{"formula": "rhombohedral Cd2Al3InO8", "sg": "R-3m", "xc": "GGA-PBE", "m_h* (harmonic average over directions) [m_e]": 1.775, "energy of mixing ΔE_mix (reference states: CdIn2O4 and CdAl2O4, both in space group Fd-3m) [meV atom⁻¹]": 19.32}
{"formula": "tetragonal NdRh2Si2(100) surface", "sg": "I4/mmm", "case": "slab thickness = 8.1 Å", "xc": "GGA-PBEsol", "work function Φ [eV]": 4.14}
{"formula": "monoclinic Sc3Al2GaN6", "sg": "C2/m", "xc": "GGA-PBE", "remark": "doubtful", "CBM effective mass [m_e]": 0.42}
{"formula": "cubic silicon (Si)", "sg": "Ia-3", "case": "(001) facet, H-passivated thin film, t = 13.3 Å", "xc": "optB86b-vdW", "CBM depth below vacuum [eV]": 4.35}
{"formula": "trigonal TaSiC2", "sg": "P3m1", "case": "In at the Ta position (In_Ta) (site 1 of 2), 1 in every 8, with +1.5% equibiaxial strain parallel to (0001) in the ordered crystal's frame", "xc": "GGA-PBE", "remark": "doubtful: the average over energy may be far from the value at the Fermi level itself, and can even change the other way", "average DOS within approximately ±0.4 eV of the Fermi level [states/eV per atom]": 0.220}
{"formula": "trigonal IrPtO4", "sg": "P-3m1", "case": "neutral vacant O site (Va_O) (next to 3 Pt), 24-atom simulation cell", "xc": "GGA-PBE", "average DOS within approximately ±0.4 eV of the Fermi level [states/eV per atom]": 0.421}
{"formula": "cubic Sn3Ge5", "sg": "P-43m", "xc": "GGA-PBEsol", "lattice parameter a [Å]": 6.005}
{"formula": "rhombohedral InGaS2", "sg": "R3m", "case": "2D sheet, number of layers: 3", "xc": "PET-OMat-S+D3(BJ) (machine-learned potential)", "cleaving energy [J/m^2]": 0.31}
{"formula": "TiO2", "sg": "P42/nmc", "xc": "GGA-PBE", "average volume per atom [Å3/atom]": 10.2, "measured": "TiO2 (P42/mnm): volume 10.38 Å³/atom (diffraction)"}
{"formula": "tetragonal AlIn2GaAs4", "sg": "P-42m", "xc": "PBE+D3(BJ)", "energy of mixing ΔE_mix (reference states: Al3GaAs4 and In3GaAs4, both in space group P-43m) [meV atom⁻¹]": 8.071}
{"formula": "Ruddlesden-Popper strontium orthotitanate(001) surface", "sg": "I4/mmm", "case": "slab thickness = 12.5 Å", "xc": "GGA-PBEsol", "CBM depth below vacuum [eV]": 2.09}
{"formula": "tetragonal TiZrC2", "sg": "P4/mmm", "xc": "r2SCAN+D3(BJ)-ATM", "average DOS within approximately ±0.2 eV of the Fermi level [states/eV per atom]": 0.131}
{"formula": "orthorhombic GaSc2BN4", "sg": "Aem2", "xc": "MACE-MPA-0 (machine-learned potential)", "ΔE_f [eV per atom]": -1.13}
{"formula": "3R-copper indium oxide", "case": "neutral vacant In site (Va_In), 28-atom host supercell, chemical potentials taken from the elemental phases", "xc": "MACE-MPA-0 (machine-learned potential)", "formation enthalpy [eV]": 4.36}
{"formula": "orthorhombic bismuth phosphate (BiPO4)", "sg": "Cmcm", "case": "(001) facet, slab thickness = 14.4 Å", "xc": "GGA-PBEsol", "CBM depth below vacuum [eV]": 3.51}
{"formula": "cubic nickel hydride (NiH)", "sg": "Fm-3m", "case": "(001) facet, slab thickness = 7.3 Å", "xc": "GGA-PBE", "work function Φ [eV]": 4.63}
{"formula": "NbMoS4", "sg": "P-6m2", "case": "neutral S-on-Nb antisite, under +3% of biaxial strain in the (0001) plane, 24-atom cell, from the pure elements", "xc": "r²SCAN", "remark": "doubtful: it includes the strain energy of another functional's geometry", "formation enthalpy [eV]": 5.12}
{"formula": "CuAu-ordered InAlAs2", "sg": "P-4m2", "case": "neutral vacant In site (Va_In), 32-atom simulation cell, -2.4% equibiaxial strain parallel to (001)", "xc": "GGA-PBEsol", "remark": "doubtful", "total magnetization of the cell [μB]": 0.333, "largest single-site spin moment (m_max) [μB]": 0.022}
{"formula": "YScAlN3", "sg": "P3m1", "case": "neutral Al-on-Sc antisite, 24-atom cell", "xc": "LDA", "mean outward NN displacement Δr around the defect [Å]": -0.064, "displacement d_max of the most displaced host atom [Å]": 0.098}
{"formula": "SnO2", "sg": "P3121", "case": "(0001) surface, 6.3 Å film", "xc": "MACE-MPA-0 (machine-learned potential)", "E_surf [J/m^2]": 0.62}
{"formula": "monoclinic HfTaZr6Si8", "sg": "Pm", "xc": "GGA-PBE", "average volume per atom [Å3/atom]": 17.4}
{"formula": "trigonal Zn2SSe(11-20) surface", "sg": "P3m1", "case": "slab thickness = 5.8 Å", "xc": "LDA", "calculated minimum vertical band gap [eV]": 2.433}
{"formula": "GeAsSe", "case": "neutral As-on-Ge antisite (site 1 of 2) in a sheet, 24-atom cell", "xc": "PBE+D3(BJ)", "CBM depth below vacuum [eV]": 4.10}
{"formula": "monoclinic MnCoGe2(100) surface", "sg": "C2/m", "case": "slab thickness = 5.5 Å", "xc": "MACE-MPA-0 (machine-learned potential)", "E_surf [J/m^2]": 1.47}
{"formula": "monoclinic ZrO2", "sg": "P21/c", "case": "neutral O vacancy (3-fold site), 24-atom cell", "xc": "GGA-PBE", "calculated largest eigenvalue gap in the neighborhood of the Fermi level [eV]": 2.844, "calculated energy gap between occupied and unoccupied states [eV]": 0.642, "measured": "undoped ZrO2 (monoclinic, P21/c): band gap 5.83 eV (direct)"}
{"formula": "ScInAl2O6", "sg": "R3", "xc": "r²SCAN", "remark": "doubtful: it includes the strain energy of another functional's geometry", "ΔE_f [eV per atom]": -3.00}
{"formula": "hexagonal lanthanum chloride(0001) surface", "sg": "P6_3/m", "case": "slab thickness = 8.7 Å", "xc": "r²SCAN", "mean nearest-neighbor separation [Å]": 2.811, "slab thickness d between the centres of the outermost atoms [Å]": 6.985, "shortest interatomic distance d_min [Å]": 2.778}
{"formula": "In2GaN3", "sg": "P3m1", "case": "neutral Ga vacancy (site 1 of 2), 36-atom cell", "xc": "GGA-PBE", "total magnetization of the cell [μB]": 2.95, "largest single-site spin moment (m_max) [μB]": 0.464}
{"formula": "tetragonal In2AsN", "sg": "P-4m2", "xc": "GGA-PBEsol", "remark": "doubtful: it includes the strain energy of another functional's geometry", "energy of mixing ΔE_mix (reference states: InN and InAs, both in space group F-43m) [meV atom⁻¹]": 196.5}
{"formula": "trigonal Cs2BaHfS4", "sg": "P-3m1", "case": "Sc at the Ba position (Sc_Ba), site fraction 1/4", "xc": "GGA-PBE", "energy of substitution [eV]": -2.07}
{"formula": "orthorhombic MnZnF4", "sg": "Cmmm", "xc": "GGA-PBE", "largest single-site spin moment (m_max) [μB]": 4.472}
{"formula": "tetragonal NbRu2Al(110) surface", "sg": "P4/mmm", "case": "slab thickness = 4.4 Å", "xc": "GGA-PBEsol", "remark": "doubtful: it includes the strain energy of another functional's geometry", "E_surf [J/m^2]": 2.60}